rutile NiF<sub>2</sub> [P4<sub>2</sub>/mnm]; MACE-MPA-0 (machine-learned potential); atomic volume: 11 Å3/atom; vs measured: volume = 11.12 Å³/atom (diffraction)
double perovskite Cs<sub>2</sub>AgAsCl<sub>6</sub> [Fm-3m], +1.2% uniaxial strain parallel to [001]; PBEsol; atomic volume: 28 Å3/atom
monoclinic GeSi<sub>4</sub> [C2/m], +3% uniaxial strain parallel to [010]; Tersoff (force field); atomic volume: 21 Å3/atom
Ca3Pb [Pm-3m]; PBE; atomic volume: 33 Å3/atom
double perovskite Cs2AgInBr6 [Fm-3m], at 6 GPa; PBEsol+D3(BJ); atomic volume: 27 Å3/atom
monoclinic Pb<sub>3</sub>Ti<sub>2</sub>SnO<sub>9</sub> [Pm]; PBE; atomic volume: 15 Å3/atom
monoclinic IrNiCu<sub>2</sub> [Cm]; SevenNet-0 (machine-learned potential); atomic volume: 12 Å3/atom
rhombohedral Mo<sub>2</sub>N [R-3m]; LAK; atomic volume: 12 Å3/atom; vs measured: Mo2N (I41/amd): volume = 11.76 Å³/atom (diffraction)
NaLaBiI [P4/mmm]; PET-OMat-S (machine-learned potential); atomic volume: 36 Å3/atom
BiIr₂NbS₈ (bismuth iridium niobium sulfide) [No. 31], (001)-plane biaxial strain: +2%; PET-MAD-S 1.6+D3(BJ) (machine-learned potential); atomic volume: 21 Å3/atom
hexagonal MoSiC<sub>2</sub> [P6<sub>3</sub>mc], (0001) biaxial strain, ε = -2%; MACE-MPA-0 (machine-learned potential); atomic volume: 11 Å3/atom
monoclinic Mg<sub>2</sub>Zn<sub>3</sub>O<sub>5</sub> [Cm], (001) biaxial strain, ε = -1%; r2SCAN; atomic volume: 12 Å3/atom